Computed values

NaInPCl [P-6m2, No. 187]; SevenNet-0 (machine-learned potential) (remark: without LO-TO splitting); ω_max(Γ): 352 cm⁻¹
cobalt monogermanide [Pm-3m, No. 221]; DFT (LDA) (remark: without LO-TO splitting); ω_max(Γ): 180 cm⁻¹
GaAlSb2 [R3m, No. 160]; DFT-PBE (remark: without LO-TO splitting); ω_max(Γ): 310 cm⁻¹
Pb4SnSeTe4 [Imm2, No. 44]; PET-OMat-S (machine-learned potential) (remark: without LO-TO splitting); ω_max(Γ): 118 cm⁻¹
Y3TlZnP4 [P-43m, No. 215], -1.6% biaxial strain in the (001) plane; DFT-PBE (remark: without LO-TO splitting); ω_max(Γ): 303 cm⁻¹
ZrSiC2 [P3m1, No. 156]; MACE-MPA-0 (machine-learned potential) (remark: without LO-TO splitting); ω_max(Γ): 712 cm⁻¹
Hf2GeO6 [P-3m1, No. 164]; MACE-MPA-0 (machine-learned potential) (remark: without LO-TO splitting); ω_max(Γ): 594 cm⁻¹
Al2SeS, nanosheet, +2% biaxial strain in its plane; DFT-r2SCAN (remark: without LO-TO splitting); ω_max(Γ): 469 cm⁻¹
tantalum phosphide [I41md, No. 109], -1.5% uniaxial strain along [100]; PET-OMAD-S (machine-learned potential) (remark: without LO-TO splitting); ω_max(Γ): 396 cm⁻¹; vs measured: unstrained TaP (non-centrosymmetric body-centred tetragonal (NbAs type), I41md): highest zone-centre phonon 410.9 cm⁻¹ (single crystal, 300 K, polarized micro-Raman)
InGaSb2 [P3m1, No. 156], -1% biaxial strain in the (10-10) plane; DFT (LDA) (remark: without LO-TO splitting); ω_max(Γ): 215 cm⁻¹
Al3PAs2 [P3m1]; PBE+D3(BJ) (remark: without LO-TO splitting); ω_max(Γ): 435 cm⁻¹
Al3As2Sb [P3m1, No. 156], -1.5% uniaxial strain along [0001]; DFT-PBEsol (remark: without LO-TO splitting); ω_max(Γ): 373 cm⁻¹
rock salt titanium nitride [Fm-3m, No. 225], +1.8% shear strain between [110] and [001]; GFN1-xTB (tight binding) (remark: without LO-TO splitting); ω_max(Γ): 289 cm⁻¹
omega-phase titanium; DFT-PBEsol (remark: without LO-TO splitting); ω_max(Γ): 224 cm⁻¹
Sn2Ge5Si5 [P3m1, No. 156]; DFT (LDA) (remark: without LO-TO splitting); ω_max(Γ): 475 cm⁻¹
CuAlSSe [R3m, No. 160], -1.5% biaxial strain in the (11-20) plane; PET-MAD-S 1.6 (machine-learned potential) (remark: without LO-TO splitting); ω_max(Γ): 531 cm⁻¹
fluorite CdF2 [Fm-3m]; DFT-PBE (remark: without LO-TO splitting); ω_max(Γ): 285 cm⁻¹; vs measured: highest zone-centre phonon 315 cm⁻¹ (300 K, Raman scattering)
half-Heusler LuNiBi [F-43m, No. 216]; MACE-MPA-0+D3(BJ) (machine-learned potential) (remark: without LO-TO splitting); ω_max(Γ): 168 cm⁻¹
Nb5CN4 [P-6m2, No. 187]; MACE-MPA-0 (machine-learned potential) (remark: without LO-TO splitting); ω_max(Γ): 548 cm⁻¹
CdZnSe2 [R3m, No. 160]; SevenNet-l3i5 (machine-learned potential) (remark: without LO-TO splitting); ω_max(Γ): 194 cm⁻¹
In3GaP4 [P-43m, No. 215]; PET-OMAD-S (machine-learned potential) (remark: without LO-TO splitting); ω_max(Γ): 326 cm⁻¹
YGa2AlN4 [Pm]; PET-OMAD-S+D3(BJ) (machine-learned potential) (remark: without LO-TO splitting); ω_max(Γ): 736 cm⁻¹
indium antimonide-I, -1% uniaxial strain along [001]; PET-OMat-S (machine-learned potential) (remark: without LO-TO splitting); ω_max(Γ): 162 cm⁻¹; vs measured: unstrained InSb (F-43m): highest zone-centre phonon 179.5 cm⁻¹ (300 K, THz-TDS and far-FTIR reflectivity)
CSi3 [P3m1, No. 156], -0.5% uniaxial strain along [0001]; DFT-PBE (remark: without LO-TO splitting); ω_max(Γ): 705 cm⁻¹